DFT results

GGA-PBEsol run on Zr2NiSi3 (P63/mmc) finished: formation enthalpy = -0.78 eV/atom
DFT-LDA run on CdSnO₃ (cadmium metastannate) (R-3c) finished: computed direct gap Eg,dir = 0.658 eV; vs measured: CdSnO3 (Pnma): optical gap 3.0 eV (at an unstated temperature)
HSE12 run on fluorite-type americium dioxide finished: maximum site-projected spin moment = 5.006 μ_B
r²SCAN run on AuTePSe (R3m) finished: formation enthalpy = 0.18 eV/atom
r²SCAN+SOC run on Sr₂Ir₄InGe₃ (P-4m2) finished: density of states within about 0.2 eV of the Fermi energy = 0.450 states/eV per atom
r²SCAN+rVV10 run on Ge₂N₂O (Imm2), biaxially strained by -1% in the (100) plane finished: hole effective mass (harmonic mean over directions) = 1.388 mₑ, E_strain = 1.908 meV per atom, mean in-plane stress (negative in compression) = -1.840 GPa
optB88-vdW run on La₂CuN₃ (Immm) finished: density of states within about 0.2 eV of the Fermi energy = 0.743 states/eV per atom, maximum site-projected spin moment = 0.000 μ_B
HSE run on CdSc₂O₄ (P-42m) finished: computed direct gap Eg,dir = 4.386 eV, Voigt–Reuss–Hill shear modulus = 25.63 GPa, Hill-averaged Young's modulus = 69.63 GPa, elastic tensor component C11 = 105.1 GPa, elastic tensor component C12 = 86.18 GPa, elastic tensor component C13 = 66.91 GPa